DFT results

[EAM (force field)] Pt5Ag3 in No. 166: mean atomic volume = 15.1 A^3/atom
[r2SCAN meta-GGA] CuAl in No. 51: mean atomic volume = 13.0 A^3/atom [experiment: CuAl (C2/m): volume = 14.03 Å³/atom (diffraction)]
[HISS] SnGe2Si2 in No. 160: mean atomic volume = 23.5 A^3/atom
[r2SCAN meta-GGA] Fe5CoTe6 in R-3: mean atomic volume = 20.2 A^3/atom
[GGA-PBEsol] Mg2Rh3In in No. 65, -1.5% uniaxial strain along [100]: mean atomic volume = 15.1 A^3/atom
[GGA-PBEsol] TaNiCo in No. 194: mean atomic volume = 12.6 A^3/atom
[GGA-PBEsol] Sn2Ge2SSe3 in No. 160, +1.5% uniaxial strain along [11-20] (remark: doubtful: it relaxed to a cell whose proportions differ from the given one's by over 8%): mean atomic volume = 23.5 A^3/atom
[MACE-MPA-0 (machine-learned potential)] AsPO4 in No. 63 (remark: doubtful: it relaxed to a cell whose proportions differ from the given one's by over 8%): mean atomic volume = 16.5 A^3/atom [experiment: AsPO4 (Pnma): volume = 12.71 Å³/atom (diffraction)]
[HSE03] Ga4NP2As in No. 25: mean atomic volume = 18.4 A^3/atom
[r2SCAN meta-GGA] Mg2ZnO3 in No. 187: mean atomic volume = 11.1 A^3/atom
[r2SCAN+D3(BJ)-ATM] NaBiTi2O6 in R3: mean atomic volume = 11.6 A^3/atom
[PET-OMAD-S (machine-learned potential)] HfAu4Zn3 in No. 123: mean atomic volume = 16.3 A^3/atom